First-principles data

wurtz-stannite Ag2CdSiS4, +2.4% biaxial strain in the (010) plane by r2SCAN+D3(BJ)+SOC => theoretical direct gap Eg,dir 1.497 eV; vs observed: unstrained Ag2CdSiS4 (Pmn21): band gap 2.56 eV (powder, diffuse reflectance)
rhombohedral Sb2Te3 (space group R-3m), +1.2% shear strain between [11-20] and [0001] by rVV10 => E_strain 0.414 meV/atom, shear stress τ 0.325 GPa
Nb3Co (space group #223), on the lattice of Nb3Rh by DFT (r2SCAN) => spin polarization near EF 8.26 %, highest spin magnetic moment among all atomic sites 1.380 μ_B
Zn7Se4S2Te (space group #8) by DFT (r2SCAN) => ΔHf -0.83 eV atom⁻¹
TiWPtAl5 (space group Pmm2) by AM05 => average volume per atom 15.0 Å³/atom
SrTiO3 (space group #11) by DFT (PBEsol) => ΔHf -3.18 eV atom⁻¹; vs observed: SrTiO3 (Pm-3m): formation enthalpy -1680.7 kJ/mol, or -3.4839 eV/atom (298 K)
Ba2AlBiO6 (space group #225) by vdW-DF2 => average volume per atom 14.7 Å³/atom
Rb2CdZn2O4 (space group #12) by hybrid DFT (HSE06) => ΔHf -1.28 eV atom⁻¹